Computed values

DFT (r2SCAN) gives Ba4YBi3O12 (Im-3m) a volume of 16.4 Å3/atom.
DFT (r2SCAN) predicts that Ti3CoZn (P21/m) has a volume of 15.3 Å3/atom.
DFT (r2SCAN) gives BaSrPd₂Tl₄ (Amm2) a volume of 26.8 Å3/atom.
DFT (r2SCAN) predicts that vanadyl phosphate (P2₁/c) has a volume of 11.7 Å3/atom. In the lab, VO(PO4) (Pnma) shows a volume of 11.87 Å³/atom (diffraction).
DFT (r2SCAN) predicts that Hf2V3Al (R-3m) has a volume of 17.0 Å3/atom.
DFT (r2SCAN) predicts that Ca2Cu15Ga2 (R-3m) has a volume of 13.8 Å3/atom.
DFT (r2SCAN) gives Ca2MgZn3Si4 (P-4m2) a volume of 18.7 Å3/atom.
DFT (r2SCAN) predicts that BaSr4Zn5 (P4/mmm) has a volume of 30.2 Å3/atom.